DFT results

With PET-MAD-S 1.6 (machine-learned potential), we obtain for Ga3Y (P63/mmc) a formation energy of -0.56 eV/atom.
Calculations on InZnScO4 (R3m) with MACE-MPA-0 (machine-learned potential) yield a lowest optical phonon at the zone centre (negative if imaginary) of 77.65 cm⁻¹.
With DFT (LDA), we obtain for InAlSc2Y2N6 (P2/m) (remark: doubtful: it includes the strain energy of another functional's geometry) an energy of mixing from YScInN3 and YScAlN3 in the P2/m structure of 53.13 meV/atom.
Calculations on the NiPdSi2 (001) surface (P21/m) (5.8 Å film) with DFT (LDA) (remark: doubtful: the k-mesh, or the interpolation on it, may be too coarse) yield a density of states within about 0.2 eV of the Fermi level of 0.554 states/eV per atom.
Calculations on the sphalerite zinc selenide (110) surface (12.0 Å film) with BLYP+D3(BJ) yield an electron affinity of 3.73 eV. When it is measured, the electron affinity is 4.12 eV ((110) face, photoemission ionisation energy minus band gap).
Calculations on GeCSi10 (Cm) with DFT-PBEsol yield a volume of 18.5 Å³/atom.
With DFT-PBEsol, we obtain for the fcc aluminum (311) surface (6.1 Å film) a mean distance to the nearest neighbour of 2.797 Å, a distance between the film's outermost nuclei of 4.781 Å and a shortest distance between two atoms of 2.794 Å.
With r2SCAN+rVV10, we obtain for a nanosheet of GeSb2SeTe3 (R3m) (2 layers) a calculated band gap of 0.00 eV.
Calculations on Mo4S5Se3 (Pm) with DFT (LDA) yield a volume of 18.0 Å³/atom.
With B3LYP, we obtain for neutral W on the Mo site (site 3 of 3) in Mo3WS8 (Pmm2) (24-atom cell) a calculated widest gap near the Fermi level of 1.833 eV and a calculated gap between filled and empty levels of 1.833 eV.
Calculations on the AlCo2Si2 (0001) surface (P-3m1) (13.9 Å film) with DFT-PBE yield a work function of 4.95 eV.
Calculations on a neutral Nb vacancy in sulvanite Cu3NbS4 (P-43m) (32-atom cell) with DFT-r2SCAN yield a net spin moment of the cell of 1 μB and a largest spin moment on one atom of 0.108 μB.